Simulation summary

With PET-OMat-S (machine-learned potential), we obtain for Ta2MnVPt4 (Cmmm) a mean atomic volume of 15.2 A^3/atom. In experiments on CaF2 (Fm-3m), the volume is 13.50 Å³/atom (100 K, diffraction). With LDA, we obtain for CaF2 (P42/mnm) a mean atomic volume of 15.2 A^3/atom. With LDA, we obtain for KNa2BiBr6 (R3) a lowest optical-branch frequency at the BZ center (negative for an imaginary mode) of 40.90 cm^-1. With TM, we obtain for Sr4Sb2O (I4mm) (+2.4% biaxial strain in (001), no Poisson relaxation) (remark: doubtful) a calculated minimum direct band gap of 1.192 eV. Calculations on CaZn3SeTe3 (R3m) with LDA yield a mean atomic volume of 28.9 A^3/atom. Calculations on CdHgSeTe (P-6m2) with optB88-vdW yield a heat of formation of -0.18 eV/atom. With HSE06, we obtain for Ge3C (R3m) (-2.25% uniaxial strain along [11-20], other dimensions held) a calculated bandgap of 0.00 eV. In the lab, unstrained InGaZnO4 (R-3m) shows a band gap of 3.5 eV (single crystal). With optB88-vdW, we obtain for InGaZnO4 (R3m) (+0.5% (10-10) biaxial strain) a calculated bandgap of 1.27 eV. Calculations on In4N2PAs (P3m1) with r2SCAN yield a calculated bandgap of 0.00 eV. Calculations on Ag2ZnGeS3Se (Cm) with PBEsol yield a lowest optical-branch frequency at the BZ center (negative for an imaginary mode) of 41.46 cm^-1. With LDA, we obtain for hcp Sc (P63/mmc) a N(E) within ~0.4 eV of EF of 1.647 states/eV per atom. Calculations on W3TeSe8 (R-3m) with r²SCAN+SOC (remark: doubtful: it includes the strain energy of another functional's geometry) yield a ΔE_mix vs. R-3m TeSe2 and R-3m WSe2 of 163.5 meV atom⁻¹. With MS1, we obtain for AgCd2GaTe4 (I-42m) an electron band mass of 0.06 m0. Calculations on NaBaLaWO6 (F-43m) with vdW-DF2 yield a heat of formation of -2.99 eV/atom. With vdW-DF2, we obtain for Zn3Y6Al2In (Immm) (remark: doubtful: it includes the strain energy of another functional's geometry) a heat of formation of -0.41 eV/atom. With HSE06, we obtain for Ga2Al2N3As (P3m1) (at p = 10 GPa) a mean atomic volume of 12.5 A^3/atom.